DFT results

Calculations on the (10-10) surface plane of trigonal Pd2NiTe6 (P-31m, no. 162) (11.9 Å thick film) with r²SCAN+rVV10 yield a specific surface energy of 0.8 J/m2. Calculations on the (11-20) surface plane of trigonal LiLuTe2 (P-3m1, no. 164) (6.3 Å thick film) with r²SCAN+D3(BJ)-ATM yield a conduction band minimum below the vacuum level of 3.7 eV. With PBEsol+D3(BJ), we obtain for Zn substituting for Ga in TlGaF6 (R-3) (1 in 4) (remark: doubtful: it includes the strain energy of another functional's geometry) a substitutional energy of 4.2 eV. With SG4, we obtain for monoclinic CdSnGe2O6 (C2/c, no. 15) a calculated lowest direct band-gap energy E_dir of 1.314 eV. With HSE06 hybrid DFT, we obtain for As replacing Cu (As_Cu) in chalcopyrite copper indium sulfide (on 1 of 8 sublattice sites) a calculated max. energy gap near E_F of 1.137 eV and a calculated gap between the highest occupied and lowest unoccupied levels of 1.137 eV. Experimentally, undoped CuInS2 (chalcopyrite, I-42d) has a band gap of 1.55 eV. Calculations on a neutral In-on-Sc antisite defect (In_Sc) in trigonal Sc3Ru2In3 (P31m, no. 157) (24-atom host supercell) with r²SCAN+SOC yield a DOS within ~0.4 eV of E_F of 0.639 states/eV per atom. With r²SCAN+SOC, we obtain for Cl replacing Se (Cl_Se) (site 1 of 3) in orthorhombic Ag3BiSe4 (Pmn2_1, no. 31) (on 1 of 16 sublattice sites) (remark: doubtful: it includes the strain energy of another functional's geometry) a substitutional energy of -1.4 eV. With SevenNet-l3i5 (machine-learned potential), we obtain for orthorhombic Ti2VO4 (Fdd2, no. 43) (remark: doubtful: it relaxed to a cell whose proportions differ from the given one's by over 8%; without LO-TO splitting) an ω_max(Γ) of 495 1/cm. Calculations on triclinic W4Al3InO16 (P-1, no. 2) with r2SCAN meta-GGA yield a ρ of 7.715 g/cm³, a mean distance to the closest neighbouring atom of 1.930 Å, a unit-cell edge length a of 6.013 Å, a lattice parameter b of 7.133 Å, a c-axis length of 7.185 Å and an Al–neighbour distance averaged over the 6 closest atoms of 1.945 Å. With SCAN+rVV10, we obtain for Ti replacing Ta (Ti_Ta) (site 2 of 2) in tetragonal ZrTa4C5 (I4/mmm, no. 139) (on 1 of 20 sublattice sites) a DOS within ~0.4 eV of E_F of 0.286 states/eV per atom. With HSE06 hybrid DFT, we obtain for a (010)-oriented film of Ca2VO4 (thickness ≈ 14 Å, indices referred to the ordered cell, Mg substituted for the outermost Ca) a conduction band minimum below the vacuum level of 2.9 eV. With r2SCAN meta-GGA, we obtain for monoclinic ZnN6 (C2, no. 5) (remark: doubtful) an average electron effective mass of 1.38 m0. With r2SCAN meta-GGA, we obtain for the (110) surface plane of tetragonal TaNb2Mo3 (P4/mmm, no. 123) (9.0 Å thick film) a specific surface energy of 2.8 J/m2. Calculations on the (110) surface plane of orthorhombic Y2CuO4 (Cmce, no. 64) (7.4 Å thick film) with r2SCAN meta-GGA yield a specific surface energy of 1.7 J/m2. Calculations on Bi replacing Ti (Bi_Ti) (site 2 of 2) in rhombohedral La4Ti3O12 (R-3, no. 148) (on 1 of 6 sublattice sites) with HSE06 hybrid DFT yield a calculated max. energy gap near E_F of 1.836 eV, a calculated gap between the highest occupied and lowest unoccupied levels of 1.228 eV, a total magnetization of the cell of 1 μB and a largest single-site spin moment (m_max) of 0.177 μB. Experiment gives undoped La4Ti3O12 (R-3) a band gap of 3.95 eV (powder, diffuse reflectance onset). Calculations on the (001) surface plane of orthorhombic Ir2Rh (Immm, no. 71) (4.0 Å thick film) with v2-sregTM yield an E_vac − E_F of 4.9 eV. Calculations on the (10-10) surface plane of rhombohedral CaScSe2 (R-3m, no. 166) (4.5 Å thick film) with HSE06 hybrid DFT yield a DOS within ~0.2 eV of E_F of 0.434 states/eV per atom. Calculations on As substituting for Ti in tetragonal SrTiO3 (I4/mcm) (1 in 8) with r²SCAN+rVV10 (remark: doubtful: the moment doesn't fit the electron count, so bands are partly filled on this k-mesh) yield a calculated max. energy gap near E_F of 2.424 eV and a calculated gap between the highest occupied and lowest unoccupied levels of 0.000 eV. Measurements on SrTiO3 (perovskite, I4/mcm) find a band gap of 3.25 eV (single crystal, 8 K, time-gated photoluminescence). Calculations on Ce replacing Ba (Ce_Ba) in rhombohedral BaMoO3 (R-3m, no. 166) (on 1 of 7 sublattice sites) with r2SCAN meta-GGA yield a DOS within ~0.4 eV of E_F of 0.730 states/eV per atom. With DFT (PBEsol), we obtain for a neutral F interstitial in RaHfS3 (Amm2) (30-atom cell, from the pure elements) a formation energy of -2.0 eV. Calculations on monoclinic La2Ti2SiO9 (C2/m, no. 12) with GW (G₀W₀@r²SCAN) yield a calculated max. energy gap near E_F of 4.678 eV and a calculated gap between the highest occupied and lowest unoccupied levels of 4.678 eV. Calculations on rhombohedral Pd3Tl2SeS (R3m, no. 160) with DFT-LDA (remark: doubtful: it includes the strain energy of another functional's geometry) yield a formation enthalpy of -0.4 eV per atom. With DFT (PBEsol), we obtain for the (110) surface of CsBr2 (I4/mmm) (10.3 Å film) a specific surface energy of 0.1 J/m2. With PET-OMAD-S (machine-learned potential), we obtain for Sc4CdGa11 (Amm2) (close pair) a defect–defect interaction energy (negative if attractive) of 0.001 eV. With MACE-MPA-0 (machine-learned potential), we obtain for RhNiCuGa (F-43m) an isotropic shear modulus μ (Hill approximation) of 43.38 GPa, a Young's modulus (Voigt–Reuss–Hill average) of 120.3 GPa, a c11 of 195.8 GPa, a c12 of 168.3 GPa, a c44 of 88.86 GPa and a VRH Poisson's ratio of 0.387. Calculations on hexagonal V4SnC2Se (P-6m2, no. 187) with PBEsol+DMFT yield a largest long-lived d-shell local moment in the paramagnetic state of 0.226 μB, a highest instantaneous on-site magnetic moment of the d electrons of 1.826 μB and a mass enhancement factor of 1.286. With MS1, we obtain for the (11-20) surface plane of rhombohedral SrPtO3 (R-3, no. 148) (11.1 Å thick film) a conduction band minimum below the vacuum level of 3.4 eV. With r2SCAN meta-GGA, we obtain for the (110) surface plane of tetragonal Sc3Au2Cu (P4/mmm, no. 123) (9.4 Å thick film) a specific surface energy of 1.3 J/m2. Calculations on a neutral Y-on-In antisite defect (Y_In) in rhombohedral Y2InP (R-3m, no. 166) (relative to the pure elements, supercell of 28 atoms) with r2SCAN meta-GGA yield a formation energy of 1.9 eV. With r2SCAN meta-GGA, we obtain for antiperovskite Mn4N (Pm-3m) a DOS within ~0.4 eV of E_F of 0.788 states/eV per atom, a spin polarisation in the vicinity of the Fermi level of -50.59 % and a largest single-site spin moment (m_max) of 3.973 μB. In experiments on it, the ordered moment is 3.85 μB (perovskite type, for Mn, Mn(e) site, antiparallel to Mn(f)). Calculations on D019 Mg3Y (P6_3/mmc, no. 194) with DFT (PBEsol) yield a DOS within ~0.4 eV of E_F of 0.775 states/eV per atom. Calculations on a 2D form of monoclinic HgPtCl6 (C2/m, no. 12) (2-layer) with rVV10 yield a calculated bandgap energy of 1.1 eV.